Computed values

Rb2CuCl4 (rubidium copper chloride) (Cmce)
functional: AM05
lattice constant a: 15.650 Å
lattice constant b: 7.221 Å
lattice constant c: 7.223 Å
expt.: a = 15.534, b = 7.197, c = 7.187 Å (diffraction, on the paper's own axes)

bct In
functional: PBEsol
volume: 26 Å³/atom
expt.: volume 25.49 Å³/atom (diffraction)

Cs2ZnGe3Te8 (P212121)
functional: r2SCANh
volume: 38 Å³/atom
expt.: volume 35.86 Å³/atom (293 K, diffraction)

Sm2Ti2O5S2 (I4/mmm)
functional: optB88-vdW
volume: 15 Å³/atom
expt.: volume 15.22 Å³/atom (diffraction)

alpha-NiS (P63/mmc)
functional: r2SCAN+rVV10
spin moment of Ni: 1.19 μB
expt.: ordered moment 1.7 μB (nickel arsenide structure, for Ni, low-temperature antiferromagnetic phase)

Co-Ga compound CoGa3 (P42/mnm)
functional: r2SCANh
net moment: 0.0 μB/atom

kyawthuite (BiSbO4)
functional: revPBE+D3
remark: the highest of several in any direction
LO phonon at Γ: 713 cm⁻¹

A15 V3Si
functional: revPBE+D3
bulk modulus: 222 GPa
expt.: bulk modulus 177 GPa